We ran DFT-PBEsol on a (110)-oriented surface of Zr4NO in I41md, No. 109 (5.4 Å thin film) and found that its specific surface energy is 2.42 J m-2. We ran DFT-r2SCAN on a (001)-oriented surface of TaRh2 in Cmcm, No. 63 (3.9 Å thin film) and found that its specific surface energy is 2.67 J m-2. When Sc3Zr in Pmmn, No. 59 is calculated with DFT-r2SCAN, the formation energy per atom is 0.00 eV/atom. When Ir4Sb4Te3S in R3, No. 146 is calculated with TASK, the average electron effective mass is 0.45 m_e. We ran DFT-HSE06 on the (11-20) surface of TiRhZn in P-3m1 (8.7 Å film) (remark: doubtful: it includes the strain energy of another functional's geometry) and found that its specific surface energy is 1.74 J m-2. When Pt_Ge in L12 Ni3Ge (site fraction 1/8) is calculated with DFT-r2SCAN, the length of lattice vector a is 3.544 Å, the average nearest-neighbor distance at the 12-coordinate dopant site is 2.543 Å and the change in average atomic volume is 0.998 %. We ran DFT-r2SCAN on neutral v_Pt in MgScRhPt in F-43m, No. 216 (32-atom host supercell, chemical potentials taken from the elemental phases) and found that its E_form is 2.72 eV. We ran r²SCAN+rVV10 on a (100)-oriented surface of BaTiNiAs2 in I-4m2, No. 119 (12.0 Å thin film) (remark: doubtful) and found that its electron work function is 3.85 eV. In the lab, V3Se4 (C2/m) shows a volume of 18.24 Å³/atom (diffraction). We ran SevenNet-l3i5 (machine-learned potential) on V3Se4 in C2/m, No. 12 (remark: not the ground state) and found that its volume per atom is 18.1 Å^3/atom. We ran DFT-r2SCAN on La3ZnO in Imma, No. 74 and found that its length of lattice vector a is 7.207 Å, its b lattice parameter is 10.07 Å and its lattice parameter c is 6.952 Å. We ran TPSS on a (100)-oriented surface of KMnCl3 in P4/mbm, No. 127 (10.3 Å thin film) (remark: not the ground state) and found that its ionization energy is 5.49 eV. When neutral v_Al in Cu2InAlO4 in Pmma, No. 51 (simulation box of 32 atoms) is calculated with DFT-r2SCAN, the mean outward NN displacement Δr around the defect is 0.257 Å and the maximum host-atom displacement is 0.279 Å. We ran MS-B86bl on a (11-20)-oriented surface of CuAl3 in R-3m, No. 166 (7.0 Å thin film) (remark: doubtful: it includes the strain energy of another functional's geometry) and found that its specific surface energy is 1.08 J m-2. When CaMg5La2 in I4/mmm, No. 139 is calculated with DFT-HSE06 (remark: doubtful: it includes the strain energy of another functional's geometry), the formation energy per atom is -0.09 eV/atom. We ran DFT-HSE06 on neutral Si_Al in SrAlSiN3 in P21, No. 4 (48-atom host supercell, chemical potentials taken from the elemental phases) (remark: doubtful: it includes the strain energy of another functional's geometry) and found that its E_form is 3.22 eV. We ran MS1 on the (100) surface of BaCuSe2 in P4/nmm (9.1 Å film) (remark: doubtful) and found that its near-Fermi-level density of states (DOS, window half-width ≈ 0.2 eV) is 0.422 states/eV per atom.